First-principles data

compound & symmetry & case & theory & remark & result & measured \\
\hline
MgHg$_{3}$SeTe$_{3}$ & R3m & - & PBEsol & - & Hill shear modulus 13.82 GPa; aggregate Young's modulus Y (VRH) 37.34 GPa; c$_{11}$ 66.80 GPa; c$_{12}$ 34.20 GPa; c$_{13}$ 27.26 GPa; c$_{33}$ 65.04 GPa & - \\
ZrTiTa2N4 & Pmm2 & +2% biaxial strain in the (001) plane & r2SCAN & - & electronic density of states near the Fermi level (within about 0.2 eV) 0.349 states/eV per atom; energy relative to the unstrained structure 16.90 meV atom⁻¹; ⟨σ$_{∥}$⟩ (tension positive) 12.41 GPa & - \\
neptunium tribromide (NpBr$_{3}$) & P6$_{3}$/m & ε$_{biax}$ = +0.8% in the (0001) plane & CHGNet 0.3.0 (machine-learned potential) & doubtful: it relaxed to a cell whose proportions differ from the given one's by over 8% & mean atomic volume 33 Å3/atom & unstrained NpBr3 (P63/m): volume = 29.73 Å³/atom (diffraction) \\
CH$_{3}$N$_{3}$O$_{2}$S & P-1 & +3% [001] uniaxial strain & HSE06+D3 & - & first-shell C bond distance (max.) 1.090 Å; ⟨ε$_{⊥}$⟩ -1.387 % & - \\
Fe2CoMn3 & P2/m & -1.5% biaxial strain in the (010) plane & CHGNet 0.3.0 (machine-learned potential) & - & energy relative to the unstrained structure 4.180 meV atom⁻¹; ⟨σ$_{∥}$⟩ (tension positive) -4.105 GPa & - \\
VMoP$_{2}$ & P6$_{3}$/mmc & - & PBEsol & - & ΔH$_{f}$ -0.9 eV per atom & - \\
Lu2IrCo & P4/mmm & at 10 GPa & r2SCAN & - & electronic density of states near the Fermi level (within about 0.2 eV) 0.328 states/eV per atom; mean Fermi velocity ⟨v$_{F}$⟩ 6.626 10⁵ m/s; spin polarization P close to the Fermi level 9.34 %; largest atomic spin magnetic moment 1.200 Bohr magnetons & - \\
Pd$_{3}$Zn$_{2}$In & P4/mmm & - & PBEsol & - & minimum optical phonon frequency ω$_{min}$ at the Γ point (imaginary modes negative) 79.28 cm-1 & - \\
RbNaTa$_{2}$O$_{6}$ & Amm2 & fixed KNaTa$_{2}$O$_{6}$ cell & HSE06@PBE & - & calculated band gap E$_{g}$ 4.0 eV & - \\
silica (SiO$_{2}$) & P6$_{3}$22 & -2.4% [11-20] uniaxial strain & r2SCAN & - & mean atomic volume 15 Å3/atom & unstrained SiO2 (P3121): volume = 12.62 Å³/atom (diffraction) \\
Ru2IrCo3Ni2 & Pmmm & +1.5% biaxial strain in the (001) plane, other dimensions held & PBEsol & - & magnetic moment per atom 0.7 μB/atom & - \\
Gd$_{2}$Ni$_{8}$SiGe & Immm & - & PBEsol & - & ΔH$_{f}$ -0.6 eV per atom & - \\
niobium pentaiodide (NbI$_{5}$) & P-1 & - & mTASK & - & calculated minimum vertical band gap 1.355 eV & - \\
C$_{22}$H$_{10}$Cl$_{4}$N$_{2}$ & P-1 & - & optB88-vdW & - & calculated minimum vertical band gap 1.393 eV & - \\
NaBrF$_{2}$ & R-3m & - & HSE06 & - & energy at which optical absorption first reaches 10 per micrometre 6.695 eV; spectral reflectance at 589 nm 4.712 %; 589 nm refractive index 1.554; absorption index k at 589 nm 0.000 & - \\
strontium hexafluorogermanate (SrGeF$_{6}$) & Fm-3m & - & r2SCAN & - & bulk elastic modulus 55 GPa & - \\
NbPt2Al & Fm-3m & on the lattice of NbRu2Al & LDA & - & electronic density of states near the Fermi level (within about 0.2 eV) 0.755 states/eV per atom; mean Fermi velocity ⟨v$_{F}$⟩ 4.681 10⁵ m/s & - \\
Ti$_{3}$Mo$_{5}$ & P4/mmm & - & r2SCAN & - & mass density 8.222 g cm⁻³; average nearest-neighbor distance ⟨d$_{NN}$⟩ 2.698 Å; length of lattice vector a 3.145 Å; c-axis lattice parameter 12.73 Å; shortest distance between molybdenum and a neighbouring atom 2.662 Å & - \\
AlGaNAs & Pmm2 & Pmm2 configuration, 22% heteroatomic pairs & HSE06 & doubtful: it includes the strain energy of another functional's geometry & energy relative to the Pmm2 ordering with 44% unlike pairs 1.526 meV atom⁻¹ & - \\
Pd$_{3}$SeS$_{3}$Te$_{2}$ & P3m1 & - & vdW-DF3-opt2 & doubtful: it includes the strain energy of another functional's geometry & ΔH$_{f}$ -0.3 eV per atom & - \\
In$_{4}$SeS$_{2}$ & R-3m & - & r²SCAN+SOC & doubtful: it includes the strain energy of another functional's geometry & ΔH$_{f}$ -0.5 eV per atom & - \\
chlorine (Cl) & I-43m & - & GLLB-SC & - & calculated minimum vertical band gap 4.320 eV & - \\
Y$_{5}$Mo$_{2}$Se$_{12}$ & C2/m & - & PBEsol & - & electronic density of states near the Fermi level (within about 0.4 eV) 0.368 states/eV per atom & - \\
BaSrRhPb & R3m & - & LAK & - & electronic density of states near the Fermi level (within about 0.2 eV) 0.999 states/eV per atom & - \\
PbSn5Te6 & C2/m & - & HSE06 & doubtful & harmonic average of the effective mass of holes over crystal directions 0.052 m_0 & - \\
Sc$_{5}$PdAl$_{4}$ & P4/mmm & - & r2SCAN & - & ΔH$_{f}$ -0.6 eV per atom & - \\
NpAsS & P4/nmm & ε$_{biax}$ = +1.5% in the (001) plane & PBEsol & - & magnetic moment per atom 1.2 μB/atom & - \\
SrPtSb2O6 & R3 & - & PBEsol & - & mass density 6.813 g cm⁻³; average nearest-neighbor distance ⟨d$_{NN}$⟩ 2.079 Å; length of lattice vector a 5.927 Å; c-axis lattice parameter 14.96 Å; average nearest-neighbor distance at the 6-coordinate Pt site 2.043 Å & - \\
BaZnIn$_{6}$ & P4/mmm & - & r²SCAN+SOC & doubtful: it includes the strain energy of another functional's geometry & ΔH$_{f}$ -0.3 eV per atom & - \\
CsRbAgSb & P2$_{1}$/m & - & r2SCAN & - & ΔH$_{f}$ -0.5 eV per atom & - \\
HfTi3Si2C6 & P3m1 & +2.4% uniaxial strain along [11-20] & B3PW91 & - & calculated minimum vertical band gap 1.890 eV & - \\
Mn$_{3}$CoNi$_{4}$ & I4/mmm & - & PBEsol & - & ΔH$_{f}$ 0.0 eV per atom & - \\